Computed values

compound, space group, case, observed, theory, remark, resistivity from phonons at 300 K (in the basal plane) [μΩ cm], resistivity from phonons at 300 K (along c) [μΩ cm], electron-phonon coupling constant λ, electrons' mean free path at 300 K [nm]
TiNi₂Ge, P6₃/mmc, in the unit cell of ZrNi₂Ge, -, r²SCAN, -, 45.35, 183.2, 0.592, 3.742
BaMg2CdGa, I4mm, -, -, r²SCAN, -, 34.39, 19.78, 0.407, 7.358
ordered W₀.₅Mo₀.₅Pd₂, P4/mmm, -, -, GGA-PBEsol, doubtful, 9.729, 15.86, 0.456, 7.932
Nb2TaIr, P42/mmc, -, -, r²SCAN, -, 24.29, 24.81, 0.354, 6.880
TaNi₆Si₄, P6̄m2, -, -, r²SCAN, -, 58.16, 26.48, 0.291, 4.670
ThCr2Si2-type BaRu2As2, I4/mmm, -, "resistivity = 170 μΩ cm (polycrystal, 310 K, DC four-probe)", GGA-PBEsol, -, 24.74, 29.29, 0.209, 10.60
AgIn, I4₁/amd, -, -, GGA-PBEsol, -, 9.763, 10.65, 0.601, 8.913
SrAl, I4/mmm, -, -, GGA-PBEsol, -, 138.1, 43.24, 0.607, 2.949
Sc4Zn3Si, R-3m, -, -, r²SCAN, -, 34.89, 37.39, 0.231, 5.812
ScTi₂Ga₄, I4/mmm, -, -, r²SCAN, -, 42.62, 23.00, 0.396, 4.720
YAu₂Si₂, I4/mmm, -, -, r²SCAN, -, 18.94, 17.94, 0.399, 9.920
Ti₄C₃, I4/mmm, -, -, GGA-PBEsol, -, 31.49, 26.45, 0.292, 8.320
fcc Ag, -, -0.8% [111] uniaxial strain, "unstrained Ag (Fm-3m): resistivity = 1.63 μΩ cm (293 K), resistivity = 1.61 μΩ cm (bulk), electron–phonon coupling constant = 0.1 (empirical, from tunnelling, Tc and specific heat)", r²SCAN, -, 1.767, 1.733, 0.140, 49.97
Ba2HfTaO6, P4/mmm, -, -, r²SCAN, -, 25.30, 22.67, 0.267, 9.873
MgTiCuPt, I4̄m2, in the unit cell of MgTiIrPt, -, r²SCAN, -, 28.54, 41.56, 0.372, 4.398
CaPtSi3, I4mm, -, -, GGA-PBEsol, -, 20.32, 27.24, 0.463, 8.185